C2MnSc2 (C2/m, no. 12)
functional: LAK
computed bandgap: 0.0 eV

C11H7N (P21)
functional: r2SCAN+D3(BJ)
computed bandgap: 2.7 eV

AlMg2O6Ta (R3, no. 146), in the Mg2ScTaO6 lattice
functional: LDA
computed bandgap: 4.1 eV

RbKMgSnTe4 (I222)
functional: PBE0
computed bandgap: 2.5 eV

Ga2GeO5 (Pnnm, no. 58), under 10 GPa
functional: HSE06
computed bandgap: 4.8 eV

InAu2Sb (Pm)
functional: WC
computed bandgap: 0.0 eV

Ir3PdSc2Si4 (P-4m2, no. 115)
functional: vdW-DF3-opt2
computed bandgap: 0.0 eV

As2Bi2Ga3In (Pmm2, no. 25), in the InGa3As2Sb2 lattice
functional: SCAN
computed bandgap: 0.0 eV

Zr2V2CN3 (Cmmm), on the lattice of Ti2V2CN3
functional: r2SCAN
computed bandgap: 0.0 eV

BaCaMnO4 (I4mm)
functional: HSE06
computed bandgap: 2.1 eV

MgZn6S6Se (R3m)
functional: HSE06
computed bandgap: 2.8 eV

As2In3Sb (P-3m1, no. 164), [0001] axis strained uniaxially by -1.2%
functional: MS-B86bl
computed bandgap: 0.0 eV

Ag2CuGa2 (C2/m, no. 12)
functional: r2SCAN
computed bandgap: 0.0 eV

Ru8W (I4/mmm, no. 139)
functional: HSE12
computed bandgap: 0.0 eV

C8H9NOTe (P-1, no. 2), under 1.5 GPa
functional: HSE06+D3(BJ)
computed bandgap: 3.4 eV

TaSe2 (R-3m), +2.4% uniaxial strain along [1-100]
functional: HSE06+D3(BJ)
computed bandgap: 0.0 eV
observed: unstrained TaSe2 (P63/mmc): band gap 0 eV (a metal, no gap)

double perovskite Cl6Cs2NaSm, under 4 GPa
functional: r2SCAN
computed bandgap: 0.0 eV
observed: Cl6Cs2NaSm (Fm-3m): optical gap 4.71 eV (nanostructure, UV-vis absorption)

Al4As4SZn (R3m, no. 160), ε_biax = -3.6% in the (0001) plane, all other strains zero
functional: GW (G0W0@r2SCAN)
computed bandgap: 1.9 eV

Ba2Na2O2S4U (P-1, no. 2)
functional: HSE06
computed bandgap: 2.6 eV

AsPt5Y (P4/mmm, no. 123)
functional: LDA
computed bandgap: 0.0 eV

GeNi2Si4V3 (Amm2, no. 38)
functional: r2SCAN
computed bandgap: 0.0 eV

C10H6F2AuI4N2 (P-1, no. 2)
functional: r2SCAN
computed bandgap: 0.0 eV

Au3Ni5 (Cmmm, no. 65)
functional: PBEsol+SOC
computed bandgap: 0.0 eV

Ag2Co2Sn3 (Amm2, no. 38)
functional: HSE03
computed bandgap: 0.0 eV